DFT results

formula; symmetry; system; functional; result; measured
cubic Ca3AsCl3; Pm-3m, cubic; -; DFT-PBEsol; "VRH shear modulus G 27.14 GPa; VRH Young's modulus 66.74 GPa; c11 98.17 GPa; c12 12.60 GPa; c44 19.84 GPa"; -
Mg3ZnO4; P4/mmm; -; DFT-PBEsol; "VRH shear modulus G 109.3 GPa; VRH Young's modulus 268.4 GPa; ΔE relative to R-3m -2.51 meV/atom"; -
rhombohedral ZrSn3Se8; R-3m, rhombohedral; -; DFT-PBEsol; "VRH shear modulus G 16.62 GPa; VRH Young's modulus 42.48 GPa; c11 56.40 GPa; c12 20.12 GPa; c13 19.21 GPa; c33 57.19 GPa"; -
trigonal ordered ZnS0.5Se0.5; P3m1, trigonal; -; DFT-PBEsol; "VRH shear modulus G 31.29 GPa; VRH Young's modulus 81.93 GPa; c11 116.1 GPa; c12 54.62 GPa; c13 42.52 GPa"; -
TiTaW2; Pmmm; -; PET-OMAD-S (machine-learned potential); "VRH shear modulus G 47.73 GPa; VRH Young's modulus 133.0 GPa; Voigt-Reuss-Hill Poisson ratio ν_VRH 0.393; polycrystalline longitudinal sound velocity 4.189 km s⁻¹; polycrystalline transverse sound velocity 1.759 km s⁻¹; Debye temperature (elastic) 234.8 K"; -
alpha-trimagnesium dibismuthide; P-3m1, trigonal; -; DFT-PBEsol; "VRH shear modulus G 15.50 GPa; VRH Young's modulus 41.22 GPa; c11 64.03 GPa; c12 35.65 GPa; c13 22.68 GPa; c33 72.89 GPa"; shear modulus = 13.4 GPa (resonant ultrasound spectroscopy), Young's modulus = 36 GPa (by resonant ultrasound spectroscopy)
cubic perovskite strontium zirconium oxide; -; under 4.5 GPa pressure; DFT-r2SCAN; "VRH shear modulus G 103.3 GPa; VRH Young's modulus 261.3 GPa; c11 380.8 GPa; c12 87.68 GPa; c44 81.44 GPa"; SrZrO3 (perovskite, Pnma) at ambient pressure: Young's modulus = 170 GPa
α-cristobalite GeO2; P41212; -; DFT-PBEsol; "VRH shear modulus G 23.78 GPa; VRH Young's modulus 50.94 GPa; c11 45.99 GPa; c12 2.95 GPa; c13 10.14 GPa"; "GeO2 (amorphous): Young's modulus = 43 GPa; GeO2 (amorphous, vitreous): shear modulus = 18.1 GPa (298 K)"